Calculated properties

Task: estimate the r²SCAN result for Li substituting for Zn (site 4 of 4) in Mg4Zn4S7Se (space group P3m1) (1 in 12).
Answer: a 3.924 Å, lattice parameter c 25.87 Å, average distance from the dopant site to its 4 nearest neighbors 2.473 Å and lattice volume change on a per-atom basis 0.279 %

Measurements on MnBiSe2I (C2/m) find a = 13.428, b = 4.112, c = 10.13 Å (single crystal, single-crystal diffraction, on the paper's own axes).
Task: estimate the r²SCAN result for MnBiSe2I (space group C2/m) (remark: not the ground state).
Answer: a 13.51 Å, lattice constant b 4.121 Å, lattice parameter c 10.17 Å and interaxial angle β in the conventional cell 91.68 degrees

Q: What does PBEsol give for Ru-site Cr in ThCr2Si2-type BaRu2As2 (with 25% chromium)?
A: The a is 4.106 Å, the average distance from the dopant site to its 4 nearest neighbors is 2.420 Å and the lattice volume change on a per-atom basis is -0.082 %.

Task: estimate the r²SCAN result for BaYB12 (space group P4/mmm).
Answer: a 4.171 Å and lattice parameter c 8.352 Å